First-principles data

According to DFT-r2SCAN, ZnAlPS in R3 has a ΔHf of -0.7 eV atom⁻¹. According to DFT-PBEsol, WCa₂PN₅ in P2 has a ΔHf of -1.0 eV atom⁻¹. According to DFT-r2SCAN, Ni₃Mo in Pmmn has a ΔHf of -0.1 eV atom⁻¹. According to r2SCAN+D4, (CNCl)(CCl4) in P3m1 has a ΔHf of 0.0 eV atom⁻¹. At the DFT-r2SCAN level, U₃ThS₄ in Pm-3m shows a ΔHf of -1.8 eV atom⁻¹. At the DFT-PBE level, Ba₂TeCl₃ in I4/mmm shows a ΔHf of -2.2 eV atom⁻¹. At the DFT-PBE level, ScY₂B₅ in Cmcm shows a ΔHf of -0.6 eV atom⁻¹. At the r2SCANh level, TiMgO₂ in R3m shows a ΔHf of -2.8 eV atom⁻¹. According to r2SCAN+D4, As₈S₁₄ in P-1 has a ΔHf of 0.0 eV atom⁻¹. According to r2SCAN+rVV10, Rb2PtSe5 in P21/m has a ΔHf of -0.7 eV atom⁻¹. At the r2SCAN+rVV10 level, Cs2HgSnPo4 in C2 shows a ΔHf of -0.6 eV atom⁻¹. According to r2SCAN+rVV10, AuK₅O₂I₂ in Pbam has a ΔHf of -1.4 eV atom⁻¹. According to DFT-r2SCAN, barium vanadium sulfide in C2/c has a ΔHf of -1.5 eV atom⁻¹. According to r2SCAN+rVV10, titanium tribromide in P6₃/mcm has a ΔHf of -1.3 eV atom⁻¹. As measured, TiBr3 (phase not stated) has a formation enthalpy of -548.5 kJ/mol (298 K). At the r2SCAN+U level, CoMgO₂ in P4/mmm shows a ΔHf of -2.1 eV atom⁻¹. At the r2SCAN+rVV10 level, vanadium(III) oxyfluoride in Pna2₁ shows a ΔHf of -2.9 eV atom⁻¹. At the DFT-r2SCAN level, IrSr₂Na₃O₆ in C2/m shows a ΔHf of -1.9 eV atom⁻¹. According to r2SCAN+U, TaNiBa₂O₆ in Fm-3m has a ΔHf of -2.8 eV atom⁻¹. According to DFT-PBE, Cr₃N₂ in I4/mmm has a ΔHf of -0.3 eV atom⁻¹. At the DFT-PBE level, nickel disulfide in Pbca shows a ΔHf of -0.3 eV atom⁻¹. When NiS2 (Pa-3) is measured, the formation enthalpy is -131.4 kJ/mol (298 K). According to r2SCAN+rVV10, indium(I) bromide in Fm-3m has a ΔHf of -0.7 eV atom⁻¹. Experiment gives InBr (Cmcm) a formation enthalpy of -173.8 kJ/mol (298 K). According to HSEsol, CaTlI₃ in Cmcm has a ΔHf of -1.4 eV atom⁻¹. According to r2SCAN+U+rVV10, WVRbBr₆ in P312 has a ΔHf of -1.1 eV atom⁻¹. At the DFT-PBE level, Ir₃Li₂B₂ in Pbam shows a ΔHf of -0.4 eV atom⁻¹. According to DFT-r2SCAN, CaGeN₂ in I-42d has a ΔHf of -0.8 eV atom⁻¹. According to r2SCAN+rVV10, TcCsCl₅ in C2/m has a ΔHf of -1.4 eV atom⁻¹. According to DFT-r2SCAN, KCuO in I4/mmm has a ΔHf of -1.1 eV atom⁻¹. At the DFT-r2SCAN level, HfLi₂N₂ in P-3m1 shows a ΔHf of -1.4 eV atom⁻¹. According to r2SCANh, BeIn2S4 in Fd-3m has a ΔHf of -0.8 eV atom⁻¹. At the DFT-r2SCAN level, Pb₆Rh₇Gd₄ in Im-3m shows a ΔHf of -0.6 eV atom⁻¹. At the DFT-PBE level, calcium fluoride in I4/mmm shows a ΔHf of -3.5 eV atom⁻¹. In the lab, CaF2 (Fm-3m) shows a formation enthalpy of -1226 kJ/mol (298 K, experimental value from the JANAF tables). At the r2SCAN+rVV10 level, TiCoTe₂ in Cmce shows a ΔHf of -0.6 eV atom⁻¹.